## AuIn3As2Te2 (P-4m2)
DFT (r2SCAN) results
volume: 30.9 Å³ per atom

## In3Al4P7 (R3m)
DFT-PBEsol results
formation energy: -0.40 eV per atom

## ordered Ge₀.₅Si₀.₅C (P-4m2), -1.2% biaxial strain in the (001) plane
r2SCAN+D3(BJ) results
volume: 10.8 Å³ per atom

## BaCu₃O₄ (Cmmm), +3% biaxial strain in the (010) plane, other dimensions held
DFT-PBEsol results
density of states within about 0.2 eV of the Fermi level: 0.338 states/eV per atom
spin polarisation near the Fermi level: 1.76 %
largest spin moment on one atom: 0.219 μB
energy relative to the unstrained cell: 15.47 meV/atom
mean in-plane stress, positive in tension: 5.247 GPa

## ordered Mg₀.₅Hg₀.₅O (Pmmn)
MACE-MPA-0 (machine-learned potential) results
remark: doubtful: the cell is unstable against strain in DFT
shear modulus (Hill average): 36.14 GPa
Young's modulus (Hill average): 95.43 GPa
Poisson's ratio (Hill average): 0.320
longitudinal speed of sound in a polycrystal: 4.105 km/s
transverse speed of sound in a polycrystal: 2.111 km/s
elastic Debye temperature: 298.2 K

## Na₂MgZrSe₄ (P2/m), +1% biaxial strain in the (010) plane, other dimensions held
DFT (r2SCAN) results
remark: doubtful
static dielectric constant: 29.9

## BaGa (R-3m), +3% uniaxial strain along [11-20]
DFT (r2SCAN) results
remark: without LO-TO splitting
highest zone-center phonon: 211 cm⁻¹

## Pd₅Zn (P-62m)
DFT (r2SCAN) results
resistivity from phonons at 300 K (in the basal plane): 21.02 μΩ cm
resistivity from phonons at 300 K (along c): 36.83 μΩ cm
electron-phonon coupling constant λ: 0.247
electrons' mean free path at 300 K: 7.385 nm

## ZrPtSe₂Te₂ (P3m1)
HSE06+D3(BJ) results
calculated band gap: 0.00 eV

## YNi₂Si₂ (I4/mmm)
rev-vdW-DF2 results
volume: 14.8 Å³ per atom
experiment: volume 14.97 Å³/atom (diffraction)

## Mn6AlGaN2 (Fm-3m)
PET-OMat-S (machine-learned potential) results
shear modulus (Hill average): 79.93 GPa
Young's modulus (Hill average): 207.8 GPa
elastic constant C11: 302.5 GPa
elastic constant C12: 108.7 GPa
elastic constant C44: 70.25 GPa
Poisson's ratio (Hill average): 0.300

## Cu2ZnSiSe4 (Pmn21)
DFT-PBEsol results
calculated band gap: 0.48 eV
experiment: band gap 2.2 eV (wurtz-stannite, indirect, E parallel to c, extrapolated to 0 K)

## ZrS2 (C2/m)
PET-OMat-S+D3(BJ) (machine-learned potential) results
volume: 22.0 Å³ per atom

## MgY₄Ga₃ (P4/mmm)
DFT-PBEsol results
volume: 22.7 Å³ per atom

## Cs3PS3 (R3m)
DFT (r2SCAN) results
remark: without LO-TO splitting
highest zone-center phonon: 446 cm⁻¹

## AlGeP (R3m)
DFT-PBEsol results
lowest optical phonon at the zone centre (negative if imaginary): 68.04 cm⁻¹